Simulation summary

We ran N12 on ORb₆Te₂ [Fm3̄m, No. 225] (in the Cs₆OTe₂ lattice) (remark: without LO-TO splitting) and found that its highest phonon wavenumber at q = 0 (without LO–TO splitting) is 265 cm⁻¹.
We ran HSE06 on defect chalcopyrite ZnGa2Te4 [I-4] and found that its theoretical direct band gap is 1.921 eV. In the lab, ZnGa2Te4 (I-4) shows a band gap of 1.35 eV (defect chalcopyrite, 298 K, structure assignment uncertain).
We ran HSE06 on AlInLi₂Se₄ [I4̄, No. 82] and found that its bulk modulus K is 37 GPa.
When Ca₂O₆PtSn [C2/m, No. 12] is calculated with LDA (remark: doubtful), the effective mass of electrons is 1.17 m₀.
We ran r2SCAN on Ag3TaS2Te2 [C2] (on the lattice of Ag3BiS2Te2) and found that its frequency of the lowest Γ-point optical mode (negative values denote imaginary frequencies) is 29.71 cm⁻¹.
When body-centered cubic Ta is calculated with WC, the DOS near EF (about ±0.4 eV) is 1.359 states/eV per atom, the direction-averaged ωp is 8.912 eV and the ρ × λ (directional average) is 4.190 10⁻¹⁶ Ω m². In experiments on it, the plasma energy is 7.2 eV (295 K, Drude fit).
We ran PET-OMAD-S (machine-learned potential) on Pt3Pd3Ge2Si [P-6] and found that its formation energy is -0.60 eV/atom.
When CsBe4P3 [P4/mmm] (at 8 GPa) is calculated with PBEsol, the atomic volume is 14.8 A^3/atom.